DFT-r2SCAN gives CaCd2 (P63/mmc) a shear modulus of 28 GPa and a Young's modulus of 69 GPa.

r2SCAN+rVV10 predicts that CuAlGeSiN4 (Pc) has a magnetic moment of 0.0 μB per atom.

r2SCAN+D4 gives HfCu (P4/nmm) a bulk modulus of 138 GPa.

DFT-r2SCAN gives the (121) NdMnB4 surface (Pbam) a surface energy of 2.1 J/m².

DFT-r2SCAN predicts that W4FeB4 (Amm2) has a formation energy of -0.4 eV per atom.

r2SCAN+rVV10 predicts that Be2GeSiP4 (I-4) has a largest acousto-optic figure of merit for longitudinal sound of 4.62 10⁻¹⁵ s³/kg, a largest Brillouin figure n⁷p²/ρv of 227.9 10⁻⁹ m² s/kg, a change of the mean refractive index with pressure of 0.18 10⁻³ per GPa and a largest stress-optic coefficient of 14 per TPa.

DFT-r2SCAN predicts that LiCu2Mn6Te9 (Imm2) has a largest atomic moment of 4.31 μB, a magnetisation of 0.59 T, a size of the spin polarisation at Fermi level of 100 % and a lead of parallel spins over the best other order of 52 meV per magnetic atom.

DFT-r2SCAN gives La6IrO12 (R-3) (remark: without scattering by spins) a lattice thermal conductivity along a at 300 K by the Boltzmann equation in r2SCAN of 3.71 W/(m K), a lattice thermal conductivity along b at 300 K by the Boltzmann equation in r2SCAN of 3.71 W/(m K), a lattice thermal conductivity along c at 300 K by the Boltzmann equation in r2SCAN of 4.68 W/(m K), a mean lattice thermal conductivity with one isotope of each element at 300 K by the Boltzmann equation in r2SCAN of 4.03 W/(m K) and a lattice thermal conductivity in its best direction at 300 K by the Boltzmann equation in r2SCAN of 4.68 W/(m K).

Boltzmann equation in PET-MAD, on a structure that the potential relaxed and DFT didn't gives CuZnAuSiTe4 (I-4) (temperature: 300) a mean lattice thermal conductivity at 300 K by the Boltzmann equation in a learned potential of 0.95 W/(m K), a lattice thermal conductivity in its best direction at 300 K by the Boltzmann equation in a learned potential of 1.02 W/(m K), a lattice thermal conductivity in its worst direction at 300 K by the Boltzmann equation in a learned potential of 0.81 W/(m K), a ratio of the best direction's lattice thermal conductivity to the worst's at 300 K by the Boltzmann equation in a learned potential of 1.27, a mean lattice thermal conductivity with one isotope of each element at 300 K by the Boltzmann equation in a learned potential of 0.96 W/(m K) and a mean width of the phonons, as a share of their frequency, at 300 K by the Boltzmann equation in a learned potential of 5.06 %.

DFT-r2SCAN gives the (120) PdPtS2 surface (P42/m) a surface energy of 1.0 J/m².

HSE06 with spin-orbit coupling gives cesium lead fluoride (R3c) a share of Rashba's pattern in the valence edge's spins in HSE06 of 100 %.

r2SCAN+rVV10 gives the (100) surface of InSbS (C2/m) a surface energy of 0.2 J/m².

G₀W₀@r2SCAN gives Al3SiCN3 (Pmn21) a computed least direct gap by G0W0 with spin-orbit coupling of 5.61 eV and a computed excess of the least direct gap over the band gap by G0W0 with spin-orbit coupling of 0.15 eV.

DFT-r2SCAN predicts that Rb3Cu5O4 (P-1) has a formation energy of -0.9 eV per atom.

DFT-r2SCAN predicts that the (210) surface of TiTaRe2 (Fm-3m) has a surface energy of 3.6 J/m².

DFT-r2SCAN predicts that BiGaO3 (Pmc21) (remark: without LO-TO splitting) has a highest zone-center phonon of 691 cm⁻¹.

r2SCAN+rVV10 gives LaIn5I8 (I-4) a magnetic moment of 0.0 μB per atom.

linear response in PBEsol gives BaGe3 (P63/mmc) an electron-phonon coupling λ of 0.90. In experiments on it, the electron–phonon coupling constant is 0.71 (polycrystal, by McMillan's formula, McMillan formula).

r2SCAN+rVV10 gives HfGeSi (Fdd2) a formation energy of -0.5 eV per atom.

r2SCAN+rVV10 predicts that YGaSe3 (R3m) has a shear modulus of 23 GPa and a Young's modulus of 58 GPa.

r2SCAN+U gives CaCuO2 (Cmcm) a density of 4.51 g/cm³ and an energy above competing phases of 18 meV/atom.

DFT-r2SCAN gives the (11-1) RhGa6 surface (C2/c) a work function of 4.3 eV.

DFT-r2SCAN gives Er2Cu2In (P4/mbm) (remark: 4f levels left out) a computed band gap of 0.0 eV.

DFT-r2SCAN predicts that BaMg2Ag4 (I4/mmm) has a magnetic moment of 0.0 μB per atom.